First-principles data

* zinc telluride ZnTe (space group P6422): DD-r²SCANH with spin-orbit coupling theoretical E_gap 1.4 eV; vs measured: ZnTe (F-43m): band gap = 2.39 eV (2 K)
* titanium thallium carbide Ti2TlC (space group P4/nmm): r2SCAN theoretical E_gap 0.0 eV
* ordered CdAs0.5P0.5 (space group P212121): HSE06 theoretical E_gap 0.9 eV
* cobalt niobium oxide CoNb2O6 (space group P42/mnm): r²SCAN+U theoretical E_gap 2.4 eV
* HfBa6Te4S6 (space group P-3): HSE06 theoretical E_gap 0.6 eV
* LaNiGa2 intermetallic (space group I41/amd): r2SCAN theoretical E_gap 0.0 eV
* Zr2Be2Ba4NaB6O18ICl2 (space group P42nm): DD-r²SCANH with spin-orbit coupling theoretical E_gap 7.2 eV
* magnesium osmium boride MgOsB2 (space group Pnma): HSE06 theoretical E_gap 0.0 eV